Simulation summary

[DFT-PBE] monoclinic AuCoSe4 (P21/c), biaxially strained by +2% in the (001) plane: computed bandgap energy = 0.00 eV
[MACE-MPA-0 (machine-learned potential)] orthorhombic CdMg2 (Cmcm), uniaxial strain ε = +0.8% along [010]: strain energy Es = 0.187 meV/atom, uniaxial normal stress (compression negative) = 0.339 GPa
[rev-vdW-DF2] orthorhombic Pb4C3Ge (Pmm2): cell volume per atom = 22.1 Å³/atom
[PBE+D3(BJ)] trigonal ZrHf2S5Se (P3m1), biaxially strained by +1.5% in the (0001) plane: harmonic average of the effective mass of holes over crystal directions = 0.319 m_0, strain energy Es = 4.583 meV/atom, mean in-plane stress σ∥ (positive = tensile) = 2.295 GPa
[SevenNet-0 (machine-learned potential)] monoclinic Al6AuPtLa2 (Cm), at 4 GPa: cell volume per atom = 20.0 Å³/atom
[PW91+U] cubic perovskite barium titanium oxide, uniaxial strain ε = -0.5% along [110]: cell volume per atom = 13.3 Å³/atom; vs observed: unstrained BaTiO3 (Pm-3m): volume 12.86 Å³/atom (diffraction)
[DFT (LDA)] B20 manganese monosilicide: electronic density of states near the Fermi level (within about 0.2 eV) = 0.915 states/eV per atom, spin polarization near EF = -12.90 %, largest atomic spin magnetic moment = 0.699 μ_B; vs observed: ordered moment 0.4 μB (cubic B20, for Mn, helimagnetic ordered state)
[mBJ] orthorhombic In2AlYN4 (Pmm2): computed Eg^dir = 1.396 eV
[PBE+D3(BJ)] orthorhombic AgO2 (Cmcm): electronic density of states near the Fermi level (within about 0.2 eV) = 0.685 states/eV per atom
[DFT-PBE] monoclinic FeNi (Cm), biaxially strained by -2% in the (001) plane: longest Fe–neighbour distance in the first coordination sphere = 2.588 Å, out-of-plane strain normal to (001) = 2.314 %
[DFT-r2SCAN] cubic SnSi2 (Fm-3m): electronic density of states near the Fermi level (within about 0.2 eV) = 0.550 states/eV per atom, average electron speed at the Fermi level = 11.57 10⁵ m/s
[DFT-PBEsol] wurtzite InN (P63mc), -3.6% biaxial strain in the (11-20) plane: cell volume per atom = 14.9 Å³/atom; vs observed: unstrained InN (P63mc): volume 15.39 Å³/atom (diffraction)